{"compound": "MgAg₆", "space_group": "I4/mmm", "system": "+0.5% uniaxial strain along [100]", "method": "EAM (force field)", "V/N [A^3/atom]": 17.8}
{"compound": "TiCrP", "space_group": "P-62m", "system": "at 10 GPa", "method": "DFT (PBEsol)", "V/N [A^3/atom]": 11.9, "expt.": "TiCrP (P-62m) at ambient pressure: volume 12.96 Å³/atom (diffraction)"}
{"compound": "YO", "space_group": "F-43m", "system": "+2% biaxial strain in the (110) plane, other dimensions held", "method": "optB88-vdW", "DOS near EF (about ±0.2 eV) [states/eV per atom]": 0.806, "mean Fermi velocity ⟨vF⟩ [10⁵ m/s]": 3.744}
{"compound": "CaCuOS", "space_group": "Pmmm", "system": "at 5 GPa", "method": "MACE-MPA-0 (machine-learned potential)", "V/N [A^3/atom]": 15.8}
{"compound": "CaCd2Sb2", "space_group": "P-3m1", "method": "PET-OMAD-S (machine-learned potential)", "V/N [A^3/atom]": 27.8, "expt.": "volume 28.44 Å³/atom (diffraction)"}
{"compound": "GeSSe", "space_group": "P3m1", "method": "rev-vdW-DF2", "lowest ω_opt(Γ) (< 0 if imaginary) [cm-1]": 114.2}
{"compound": "ZnFeO₂", "space_group": "P4/mmm", "method": "DFT (LDA)", "V/N [A^3/atom]": 9.4}
{"compound": "TlAlSSe", "space_group": "R3m", "system": "+2.25% biaxial strain in the (0001) plane", "method": "DFT (r2SCAN)", "V/N [A^3/atom]": 23.1}
{"compound": "BaSrHfTiO₆", "space_group": "Pmmm", "system": "+1.5% uniaxial strain along [001], other dimensions held", "method": "DFT (PBE)", "avg. NN distance rNN [Å]": 2.191, "shortest Ti–neighbor distance in the first coordination shell [Å]": 1.997, "longest Ti bond length in the first coordination shell [Å]": 2.054}
{"compound": "Hf₃S₂Se₂Te₂", "space_group": "C2/m", "method": "PET-MAD-S 1.6 (machine-learned potential)", "remark": "doubtful: it includes the strain energy of another functional's geometry", "E_f [eV atom⁻¹]": -1.45}
{"compound": "GaBP2", "space_group": "P-6m2", "method": "rev-vdW-DF2", "E_f [eV atom⁻¹]": 0.47}
{"compound": "cubic perovskite CaNbO₃", "method": "SevenNet-0 (machine-learned potential)", "longitudinal wave velocity of the polycrystalline aggregate [km/s]": 7.485, "transverse wave speed cT in a polycrystalline solid [km/s]": 3.529, "θD^el [K]": 499.5}
{"compound": "Zn3O4", "space_group": "Fd-3m", "system": "+2.4% biaxial strain in the (111) plane, other dimensions held", "method": "DFT (PBEsol)", "remark": "doubtful", "DOS near EF (about ±0.4 eV) [states/eV per atom]": 0.839, "E_strained − E_unstrained [meV per atom]": 12.48}
{"compound": "8H-ZnS", "system": "+2% uniaxial strain along [0001]", "method": "HSE06@PBE", "computed band-gap energy [eV]": 3.22, "expt.": "unstrained ZnS (8H, P63mc): band gap 3.83 eV"}
{"compound": "Mn₄NiZn₅", "space_group": "Cmmm", "method": "PET-OMat-S (machine-learned potential)", "remark": "without LO-TO splitting", "highest optical phonon frequency at Γ [cm-1]": 265}
{"compound": "Tl2O", "system": "sheet, +3% biaxial strain in its plane", "method": "HSE06@PBE", "electron affinity (EA) [eV]": 3.62}
{"compound": "La2Mn3Ag9", "space_group": "C222", "method": "DFT (PBE)", "magnetic moment per atom [Bohr magnetons per atom]": 0.32}
{"compound": "Ag₄TiS₄", "space_group": "I4̄2m", "method": "MACE-MPA-0 (machine-learned potential)", "E_f [eV atom⁻¹]": -0.45}
{"compound": "TiNb₄C₂N₃", "space_group": "R3̄m", "system": "at 2.5 GPa", "method": "DFT (r2SCAN)", "remark": "doubtful", "DOS near EF (about ±0.2 eV) [states/eV per atom]": 0.377}
{"compound": "C₃Si₂", "space_group": "R3m", "system": "-3% biaxial strain in the (11-20) plane, other dimensions held", "method": "DFT (PBEsol)", "avg. NN distance rNN [Å]": 1.692, "shortest C–neighbor distance in the first coordination shell [Å]": 1.506, "longest C bond length in the first coordination shell [Å]": 1.835}
{"compound": "LaScAl₂O₆", "space_group": "Imm2", "method": "SevenNet-l3i5 (machine-learned potential)", "remark": "without LO-TO splitting", "highest optical phonon frequency at Γ [cm-1]": 712}
{"compound": "L21 NiCo₂Ge", "method": "DFT (PBEsol)", "calculated density [g/cm3]": 9.477, "avg. NN distance rNN [Å]": 2.420, "unit cell dimension a [Å]": 5.590, "⟨d⟩ from the Ni site to its 8 NNs [Å]": 2.420}
{"compound": "half-Heusler YNiBi", "space_group": "F-43m", "system": "+1.5% biaxial strain in the (001) plane", "method": "r2SCAN+rVV10", "remark": "without LO-TO splitting", "highest optical phonon frequency at Γ [cm-1]": 182}
{"compound": "CrNbF₆", "space_group": "I4/mmm", "system": "+3% biaxial strain in the (001) plane", "method": "DFT (PBE)", "magnetic moment per atom [Bohr magnetons per atom]": 0.38}